formula	space group	measured	theory	shear modulus G [GPa]	Young's modulus E [GPa]
mercury beryllium iodide (HgBe5I12)	I222, No. 23	-	DFT (r2SCAN)	3	7
RaPo	Pm-3m	-	DFT (PBEsol)	16	41
Cu2HgS3SiTe	Cm, No. 8	-	DFT (r2SCAN)	27	71
CdZnS2	P-4m2	-	r²SCAN+rVV10	23	63
cesium nickel hafnium telluride (Cs2Ni3HfTe6)	R-3m, No. 166	-	DFT (r2SCAN)	11	28
C2Hf3N	C2/m, No. 12	-	DFT (r2SCAN)	205	487
magnesium niobium oxide (MgNb2O4)	R3m, No. 160	-	r²SCAN+rVV10	70	175
O6PtSbY	P312, No. 149	-	DFT (PBEsol)	69	180
rock-salt OYb	-	-	DFT (r2SCAN)	96	231
copper manganese titanium oxide (Cu2MnTi2O8)	Pmn2_1, No. 31	-	r²SCAN+U	59	157
Nb3C4	Pm-3m	-	DFT (r2SCAN)	148	374
AlO(OH)	R3m	AlO(OH) (Pmn21): shear modulus 145.2 GPa (single crystal, Brillouin scattering)	DFT (PBEsol)	74	187
Cd2CsLaS2Te2	R-3m, No. 166	-	r²SCAN+rVV10	15	39
La2NiSe2S2	I4/mmm	-	DFT (r2SCAN)	41	106
ordered In0.5Ga0.5S	R3m, No. 160	-	DFT (r2SCAN)	14	36
hafnium tantalum nitride (Hf2TaN2)	R3m, No. 160	-	DFT (PBEsol)	136	347